Calculated properties

Task: estimate the r²SCAN result for the (101) face of monoclinic La₂CrO₆ in No. 15 (nonmagnetic calculation).
Answer: surface energy 0.62 J/m²

Task: estimate the a hybrid's calculation of manganese's light (HSE06 ΔSCF on r2SCAN+U's structure, scaled to measurement) result for MgSc2S4 in Fd-3m.
Answer: Eem(Mn²⁺) 2.236 eV

Q: What does r²SCAN give for Heᵢ in monoclinic Zr₆P₂O in No. 12 (remark: in a cell of 18 atoms)?
A: The binding energy Eb of one inserted He atom is -2.61 eV and the relaxation volume of one He interstitial is 5.8 Å^3.

Q: What does r2SCAN+rVV10 give for tetragonal Li₅Hg₂Sn in No. 139?
A: The shear modulus G is 24 GPa and the E-modulus is 58 GPa.